Simulation summary

[DFT (LDA)] Cd5STe4 (space group I-4m2), neutral vacancy on the cadmium sublattice (V_Cd) (site 2 of 3), 30-atom host supercell, chemical potentials taken from the elemental phases (remark: doubtful: it includes the strain energy of another functional's geometry): energy of formation = 2.8 eV
[DFT-r2SCAN] ε-tantalum mononitride (space group P-62m), chlorine on the nitrogen site (Cl_N), 1/18 substitution: substitution energy = 6.6 eV
[DFT (LDA)] molybdenum ditelluride (space group P6_3mc), free-standing 2D crystal, 2L: theoretical band gap = 1.1 eV [measured: MoTe2 (P63/mmc): optical gap 1.07 eV (film, 2 layers, room-temperature photoluminescence)]
[DFT-HSE06] SrSnS2(110) surface (space group Pmn2_1), slab thickness = 11.7 Å: valence band maximum below the vacuum level = 3.3 eV
[DFT-PBEsol] TaNbMnB4 (space group Imm2): unit-cell edge length a = 3.055 angstrom, cell length b = 3.198 angstrom, cell parameter along the c axis = 13.60 angstrom
[SevenNet-l3i5+D3(BJ) (machine-learned potential)] MgZnO2(100) surface (space group P-4m2), slab thickness = 4.9 Å: specific surface energy = 1.4 J m⁻²
[r²SCAN+D3(BJ)] Mg5Pd4Sn (space group P4/mmm), indium on the magnesium site (In_Mg) (site 3 of 3), 1/20 substitution: substitution energy = 0.5 eV
[DFT-HSE06] gadolinium pyrosilicate(010) surface (space group P2_1/c), slab thickness = 11.0 Å: largest on-site spin moment = 6.925 μB
[DFT-r2SCAN] RuAl5 (space group I4/mcm), neutral vacancy on the aluminum sublattice (V_Al) (2-fold site), calculated in a cell of 24 atoms: average outward displacement of the defect's nearest neighbors = 0.057 angstrom, displacement d_max of the most displaced host atom = 0.088 angstrom
[mBEEF] Cu2Ge3O8(100) surface (space group C2/m), slab thickness = 14.4 Å (remark: not the ground state): E_vac − E_CBM = 5.9 eV
[DFT (LDA)] ScNbFeSiGe (space group Cm): electronic DOS in a window of about ±0.4 eV centered on the Fermi energy = 0.759 states/eV per atom
[PET-OMat-S (machine-learned potential)] CrIrAl2 (space group Fm-3m): polycrystalline shear modulus in the Voigt-Reuss-Hill approximation = 84.93 GPa, Young's modulus E in the Hill approximation = 216.3 GPa, stiffness matrix element C11 = 222.2 GPa, stiffness matrix element C12 = 127.6 GPa, stiffness matrix element C44 = 125.6 GPa, Poisson's ratio ν_H in the Hill approximation = 0.273
[DFT-r2SCAN] Cd2OTe (space group I-42d): formation energy from the elements = -0.8 eV per atom
[optB88-vdW] Au4Sn2Bi3(001) surface (space group C2/m), slab thickness = 8.1 Å: work function φ = 4.4 eV
[r²SCAN+rVV10] triple perovskite barium cobalt tantalate, tin on the tantalum site (Sn_Ta), 1/4 substitution: net magnetic moment of the simulation cell (spin only) = 7 μB, largest on-site spin moment = 2.929 μB
[DFT-r2SCAN] PtNi3GeSi3 (space group R3), Co substituting for Pt, 1 in 4: electronic DOS in a window of about ±0.4 eV centered on the Fermi energy = 0.357 states/eV per atom